{"compound": "orthorhombic Li2MgSnSe4", "space_group": "Pmn21, #31", "method": "QSGW with the vertex", "quasiparticle band gap from QSGW including vertex corrections [eV]": 3.53, "minimum direct band gap from QSGW with vertex corrections [eV]": 3.53, "experimental value": "band gap = 2.62 eV (orthorhombic diamond-like, powder, 300 K, UV-vis-NIR diffuse reflectance)"}
{"compound": "triclinic Ca4V2O9", "space_group": "P-1, #2", "system": "(01-1) surface", "method": "r2SCAN+U", "surface formation energy [J/m^2]": 0.47}
{"compound": "orthorhombic Zn3(AsO4)2", "space_group": "Cmce, #64", "method": "HSE06", "magnetic moment per atom [μB/atom]": 0.00}
{"compound": "orthorhombic Mg22SnTe24", "space_group": "Amm2, #38", "system": "Ag_i", "method": "r2SCAN", "relaxation volume of one Ag interstitial [Å³]": 22.0, "total magnetic moment of the cell with one extra Ag atom relative to the pristine cell [Bohr magnetons]": 0.00}
{"compound": "orthorhombic TaW2", "space_group": "Cmcm, #63", "method": "r2SCAN", "bulk modulus [GPa]": 280}
{"compound": "HgBe4Te5", "space_group": "I-4m2", "method": "r2SCAN", "shear modulus of elasticity [GPa]": 33, "Young's modulus E [GPa]": 82}
{"compound": "full-Heusler MnCo2As", "system": "(111) surface", "method": "r2SCAN", "surface formation energy [J/m^2]": 1.80}
{"compound": "triclinic MnBeZn4In12Sn6Sb24", "space_group": "P1, #1", "method": "r2SCAN+rVV10", "enthalpy of formation [eV/atom]": -0.12}
{"compound": "orthorhombic Ce2Ta2C3", "space_group": "Cmmm, #65", "method": "r2SCAN", "volumetric mass density [g/cm3]": 10.93, "decomposition energy ΔEd (compound minus competing phases) [meV/atom]": 125, "cohesive energy (E_coh) [eV/atom]": 7.12, "D(EF) [per eV per atom]": 0.79}
{"compound": "rhombohedral Sc16Hf15WN32", "space_group": "R-3m, #166", "method": "r2SCAN", "volumetric mass density [g/cm3]": 9.17, "decomposition energy ΔEd (compound minus competing phases) [meV/atom]": 17, "cohesive energy (E_coh) [eV/atom]": 7.07, "D(EF) [per eV per atom]": 0.19}
{"compound": "rhombohedral CsPb2BiSe2S2", "space_group": "R-3m, #166", "method": "HSE06 with spin-orbit coupling", "difference between the direct and fundamental band gaps (HSE06+SOC) [eV]": 0.02, "HSE06 band gap reduction due to spin-orbit coupling [eV]": 0.55}
{"compound": "SrNd2Os3Si9", "space_group": "Cm", "system": "(021) surface", "method": "r2SCAN", "surface formation energy [J/m^2]": 1.44}